crystal	space group	case	method	calculated E_gap [eV]	lab value
Zr3HfSi4	No. 6	-	GGA-PBEsol	0.00	-
Mg2Zn2S3Se	Pm	-1.6% uniaxial strain along [010]	GGA-PBEsol	2.15	-
AlN	No. 160	-	r²SCAN0	6.27	AlN (wurtzite, P63mc): band gap 6.2 eV (300 K, direct)
Ga4AlAs3N2	No. 5	at 8 gigapascals	HSE	1.60	-
LiVTe2	No. 194	-	SCAN0	1.46	-
C40 TaSi2	P6222	at 10 GPa	rVV10	0.00	TaSi2 (P6422) at ambient pressure: band gap 0 eV (a metal, no gap)
ZrVSn	No. 139	-	vdW-DF3-opt2	0.00	-
Cu2SnCl6	No. 146	-1.5% equibiaxial strain in (0001)	HSE06+D3(BJ)	2.40	-
YGa2Si2	No. 164	-	HSE	0.00	-
GaSeF	No. 160	at 6 gigapascals	HSE06+D3	3.88	-
Na2AcLuTe4	P2/m	-	HSE	2.12	-
Ti2Fe3P2	No. 160	constrained to the Ti2Ru3P2 lattice	r²SCAN0+SOC	2.34	-